Compound, Symmetry, System, observed, Method, Remark, Result
Ag1 Br6 Rb2 Sc1, P4/mmm, "P4/mmm-ordered, unlike-pair fraction 67%", -, PET-OMat-S+D3(BJ) (machine-learned potential), -, mean atomic volume 32.5 Å^3/atom
Al2 C2 Hf3 Ti1, P3m1, -, -, PBE, -, electronic density of states near the Fermi level (within about 0.4 eV) 0.346 states/eV per atom
C4 Nb1 Ta2 Ti1, R3m, (0001)-plane biaxial strain: +2%, -, PBEsol, -, mean atomic volume 11.0 Å^3/atom
ScGaAlN3, I4mm, -3% biaxial strain in the (001) plane, -, PBEsol, without LO-TO splitting, ω_max(Γ) 685 cm-1
Al1 La2 O6 Ru1, Fm-3m, -, -, LDA, -, mean atomic volume 11.1 Å^3/atom
Cu1 Ni1 Rh2, Cm, -, -, LDA, -, a-axis lattice constant 9.397 angstrom; b-axis length 2.626 angstrom; unit-cell edge length c 4.379 angstrom; volumetric mass density 11.32 g/cm³; average nearest-neighbor distance ⟨dNN⟩ 2.524 angstrom; β (conventional cell) 117.1 deg
Li1 N1 O1 Sn1, Pca2₁, -, -, MACE-MPA-0 (machine-learned potential), without LO-TO splitting, ω_max(Γ) 649 cm-1
Cu1 Zr1, Cm, (010)-plane biaxial strain: -3%, -, PET-OMAD-S (machine-learned potential), -, mean atomic volume 16.5 Å^3/atom
Ag1 F6 K2 Tl1, Fm-3m, -, -, PBEsol, -, volumetric mass density 4.665 g/cm³; average nearest-neighbor distance ⟨dNN⟩ 2.392 angstrom; a-axis lattice constant 8.956 angstrom; avg. NN distance at the Tl site (6 neighbors) 2.184 angstrom
Ga1 O4 Ta1, I4₁/amd, -, -, r²SCAN, -, elastic stiffness c33 493.9 GPa; elastic stiffness c44 76.69 GPa; isotropic Poisson ratio (VRH) 0.351; polycrystalline longitudinal elastic wave velocity vl 6.857 km/s; polycrystalline shear wave velocity 3.286 km/s; Debye temperature ΘD from the average sound velocity 494.3 K
Li2 Mn1 O8 V3, R3m, relaxed from R3 at 2 GPa, -, AM05+U, doubtful: it includes the strain energy of another functional's geometry, H − H(R3m) 0.050 meV atom⁻¹
Pb2HgS2Te, P3m1, -, -, r²SCAN, -, Hill shear modulus 7.62 GPa; Hill-averaged Young's modulus 20.92 GPa; elastic stiffness c11 62.85 GPa; elastic stiffness c12 51.16 GPa; elastic stiffness c13 7.90 GPa; elastic stiffness c33 28.84 GPa
FePtPdNi, R3m, -1% biaxial strain in the (10-10) plane, -, vdW-DF-cx, -, total magnetic moment per atom 0.98 μB per atom
PdPb2, I4/mcm, -, volume 22.95 Å³/atom (diffraction), MACE-MPA-0 (machine-learned potential), -, mean atomic volume 24.3 Å^3/atom
Nb1 S2 Se2 W1, -, "two-dimensional crystal, under an in-plane biaxial strain of +1.5%", -, PBEsol, -, electron work function 5.72 eV
Gd3 Ni6 Si2, Im-3m, -, -, PBE+U, -, a-axis lattice constant 8.826 angstrom
ordered Hf₀.₅Zr₀.₅C, R-3m, (0001)-plane biaxial strain: +2%, -, PBE, -, electronic density of states near the Fermi level (within about 0.2 eV) 0.144 states/eV per atom; energy difference ΔE with respect to the unstrained lattice 15.81 meV atom⁻¹; average in-plane stress (tensile positive) 9.701 GPa
As1 Nb1, P6₃mc, -, "As1 Nb1 (I41md): band gap 0 eV (a metal, no gap)", rVV10, -, calculated E_gap 0.00 eV
Cu2ScGaO4, P-3m1, -, -, PBE, -, Hill shear modulus 48.71 GPa; Hill-averaged Young's modulus 130.8 GPa; elastic stiffness c11 198.4 GPa; elastic stiffness c12 73.32 GPa; elastic stiffness c13 93.29 GPa
C1 Si3, Fmm2, -, -, PET-OMat-S (machine-learned potential), -, compression modulus 119 GPa
Cu5 Ni2, C2/m, (001)-plane biaxial strain: -1%, -, PET-OMat-S (machine-learned potential), -, mean atomic volume 11.3 Å^3/atom
Mo1 Si2, P6/mmm, -, -, PET-MAD-S 1.6 (machine-learned potential), -, energy per atom referenced to the P6222 structure 703.6 meV atom⁻¹
Al4 N3 P1, P3m1, -, -, PBE+D3(BJ), doubtful: the cell may not be fully relaxed, mean atomic volume 17.2 Å^3/atom
SrReH9, P63/mmc, -, -, LDA, -, CBM effective mass 1.37 m₀
La1 O3 Sc1, P3m1, -, La1 O3 Sc1 (Pnma): band gap 6.0 eV (onset of optical conductivity), HSE06, -, calculated min. direct gap 5.532 eV
Nb1 W3, Pm-3m, -, -, r²SCAN, -, E_form 0.54 eV atom⁻¹
C1 N2 Zr3, C2/m, "C2/m-ordered, unlike-pair fraction 56%", -, r²SCAN, -, electronic density of states near the Fermi level (within about 0.4 eV) 0.266 states/eV per atom; configurational energy relative to the ordered C2/m structure containing 50% unlike pairs 1.192 meV atom⁻¹
Cu2 Mg1 S2 Se1, P3m1, -, -, PET-OMAD-S (machine-learned potential), -, mean atomic volume 19.4 Å^3/atom
Cd1 Hg1 Se1 Te1, P3m1, -, -, Stillinger-Weber (force field), -, mean atomic volume 30.8 Å^3/atom
B2 Fe3 Ni1, Fmm2, -2% strain applied along the [001] axis, -, LDA, -, calculated E_gap 0.00 eV
Cl4 Cs6 O1, R-3c, (0001)-plane biaxial strain: +1%, -, PBE, -, energy difference ΔE with respect to the unstrained lattice 0.392 meV atom⁻¹; average in-plane stress (tensile positive) 0.199 GPa
Te5 Tl2, I4/m, -, -, PET-MAD-S 1.6 (machine-learned potential), -, E_form -0.11 eV atom⁻¹